{"compound": "HfWTiN₃", "space_group": "Imm2, no. 44", "method": "PBEsol", "near-Fermi-level density of states (DOS, window half-width ≈ 0.2 eV) [states/eV per atom]": 0.382}
{"compound": "Zr3WRu2Si3", "space_group": "Amm2", "system": "+0.5% biaxial strain in the (100) plane", "method": "PBEsol", "atomic volume [A^3/atom]": 16}
{"compound": "SnGe₂Se₃", "space_group": "C2/m, no. 12", "method": "PBE", "average nearest-neighbor distance at the 6-coordinate Se site [Å]": 2.902}
{"compound": "In₃GaAs₂Sb₂", "space_group": "Cm, no. 8", "system": "biaxial ε∥ = +1.2%, (010) plane", "method": "PBEsol", "E_strain [meV atom⁻¹]": 2.317, "direction-averaged in-plane stress σip (positive for tension) [GPa]": 1.198}
{"compound": "ReB2-type tungsten diboride", "space_group": "P6₃/mmc, no. 194", "method": "PET-OMAD-S (machine-learned potential)", "atomic volume [A^3/atom]": 9, "expt.": "WB2 (P6/mmm): volume 8.03 Å³/atom (diffraction)"}
{"compound": "Sc₂Ge₂Te₅", "space_group": "P3̄m1, no. 164", "system": "under 6 GPa", "method": "LDA", "calculated Eg [eV]": 0.0}
{"compound": "Ti₂CN", "space_group": "P4/mmm, no. 123", "system": "uniaxial [100] strain of -0.8%", "method": "PET-MAD-S 1.6 (machine-learned potential)", "lowest Γ-point phonon frequency excluding acoustic modes (imaginary reported as negative) [1/cm]": 249.3}
{"compound": "Hf₂Ru₂VN₅", "space_group": "I4/mmm, no. 139", "method": "LAK", "spin polarisation in the vicinity of the Fermi level [%]": 64.20, "max. atomic spin moment ms [μB]": 1.401}
{"compound": "GaS (gallium(II) sulfide)", "system": "two-dimensional (2D) nanosheet", "method": "HSE03", "EA [eV]": 3.6}
{"compound": "SnGeSi₆", "space_group": "Cm, no. 8", "system": "biaxial ε∥ = +1.6%, (010) plane", "method": "GFN1-xTB (tight binding)", "calculated Eg [eV]": 0.0}
{"compound": "wurtzite gallium(III) arsenide", "method": "LDA", "modulus of rigidity (Hill average) [GPa]": 45.17, "E_VRH [GPa]": 112.3, "elastic constant C11 [GPa]": 139.7, "elastic constant C12 [GPa]": 47.20, "elastic constant C13 [GPa]": 30.39, "expt.": "GaAs (F-43m): Young's modulus 116 GPa; GaAs (phase not stated): shear modulus 46.6 GPa (isotropic average)"}
{"compound": "CdZnIn₄O₈", "space_group": "F4̄3m, no. 216", "method": "PBEsol", "remark": "doubtful", "hole effective mass (harmonic mean over directions) [m_0]": 3.624}
{"compound": "Ga₂AlAs₃", "space_group": "I4̄m2, no. 119", "method": "r2SCAN+D3(BJ)", "hole effective mass (harmonic mean over directions) [m_0]": 0.177, "modulus of rigidity (Hill average) [GPa]": 46.80, "E_VRH [GPa]": 116.9, "Hill-averaged Poisson ratio": 0.249, "Vickers hardness (empirical model) [GPa]": 7.067}
{"compound": "VSSe", "space_group": "P3m1, no. 156", "method": "PBE+D3(BJ)", "ρ_calc [g/cm³]": 5.035, "mean distance to the closest neighbouring atom [Å]": 2.396, "lattice parameter a [Å]": 3.212, "unit-cell edge length c [Å]": 23.92, "average nearest-neighbor distance at the 6-coordinate V site [Å]": 2.409}
{"compound": "V₂Ti₂CN", "space_group": "Pm, no. 6", "method": "rev-vdW-DF2", "near-Fermi-level density of states (DOS, window half-width ≈ 0.2 eV) [states/eV per atom]": 0.588}
{"compound": "IrPt₂NiSi₄", "space_group": "Pm, no. 6", "method": "PBE", "near-Fermi-level density of states (DOS, window half-width ≈ 0.2 eV) [states/eV per atom]": 0.263}
{"compound": "NaYAsBr", "space_group": "R3m, no. 160", "system": "(0001) in-plane biaxial strain of +2%, no out-of-plane cell relaxation", "method": "LDA", "lowest Γ-point phonon frequency excluding acoustic modes (imaginary reported as negative) [1/cm]": 68.70, "mean electronic dielectric constant ε∞": 6.676}
{"compound": "RuO2", "space_group": "P42/mnm", "method": "WC", "near-Fermi-level density of states (DOS, window half-width ≈ 0.2 eV) [states/eV per atom]": 0.581}
{"compound": "NbVN₂", "space_group": "P3m1, no. 156", "method": "vdW-DF-cx", "remark": "doubtful: the average over energy may be far from the value at the Fermi level itself, and can even change the other way", "near-Fermi-level density of states (DOS, window half-width ≈ 0.2 eV) [states/eV per atom]": 0.550}
{"compound": "KLi₆BiO₆", "space_group": "R3̄m, no. 166", "system": "uniaxial [11̄00] strain of +1%", "method": "HSE06@PBE", "calculated minimum direct band gap [eV]": 3.016}
{"compound": "Ba₂CoIn₂O₆", "space_group": "Cm, no. 8", "method": "PBE+U", "atomic volume [A^3/atom]": 16}
{"compound": "WSeTe", "space_group": "P63mc", "system": "+1.5% biaxial strain in the (0001) plane", "method": "PBE+D3(BJ)", "lowest Γ-point phonon frequency excluding acoustic modes (imaginary reported as negative) [1/cm]": 26.66}
{"compound": "Cu₂SSe", "space_group": "P3m1, no. 156", "system": "under 10 GPa", "method": "PBEsol", "near-Fermi-level density of states (DOS, window half-width ≈ 0.4 eV) [states/eV per atom]": 0.303}
{"compound": "HfZr₂Ta₃N₆", "space_group": "Pmm2, no. 25", "method": "MACE-MPA-0 (machine-learned potential)", "remark": "without LO-TO splitting", "highest Γ-point phonon frequency [1/cm]": 516}
{"compound": "SmPd₂Ga₂", "space_group": "I4/mmm, no. 139", "method": "r2SCAN+rVV10", "magnetization M [μB/atom]": 1.2}
{"compound": "AgCrS₂ (silver chromium disulfide)", "space_group": "C2/m, no. 12", "method": "MACE-MPA-0 (machine-learned potential)", "remark": "doubtful", "enthalpy of formation [eV per atom]": -0.5}
{"compound": "6H-zinc sulphide", "system": "[0001] axis strained by -4.5%, remaining dimensions unchanged", "method": "HSE06@PBE", "calculated Eg [eV]": 3.3, "expt.": "unstrained ZnS (6H, P63mc): band gap 3.84 eV"}
{"compound": "HfFe2", "space_group": "Fd-3m", "method": "PBEsol", "magnetization M [μB/atom]": 1.0, "expt.": "saturation moment per atom 0.973 μB (MgCu2 type)"}
{"compound": "ZnGeN₂ (zinc germanium nitride)", "space_group": "R3m, no. 160", "method": "PBEsol", "remark": "without LO-TO splitting", "highest Γ-point phonon frequency [1/cm]": 769, "expt.": "ZnGeN2 (Pna21): highest zone-centre phonon 785.9 cm⁻¹ (single crystal, polarized micro-Raman)"}
{"compound": "Mg₃ZnSe₄", "space_group": "P4̄3m, no. 215", "system": "in the ZnCd₃Se₄ lattice", "method": "r²SCAN", "elastic constant C44 [GPa]": 27.64, "Hill-averaged Poisson ratio": 0.279, "longitudinal sound speed in the polycrystalline material [km/s]": 4.380, "aggregate shear-wave velocity VS [km/s]": 2.424, "Debye characteristic temperature from elastic data [K]": 267.3}
{"compound": "La₃ScBr₃", "space_group": "Pm3̄m, no. 221", "method": "PBE", "near-Fermi-level density of states (DOS, window half-width ≈ 0.2 eV) [states/eV per atom]": 1.348}
{"compound": "4H-tin(IV) sulfide", "method": "HSE06", "calculated minimum direct band gap [eV]": 2.241, "expt.": "SnS2 (CdI2 type (C6), P-3m1): smallest direct gap 2.88 eV (direct transition, optical absorption)"}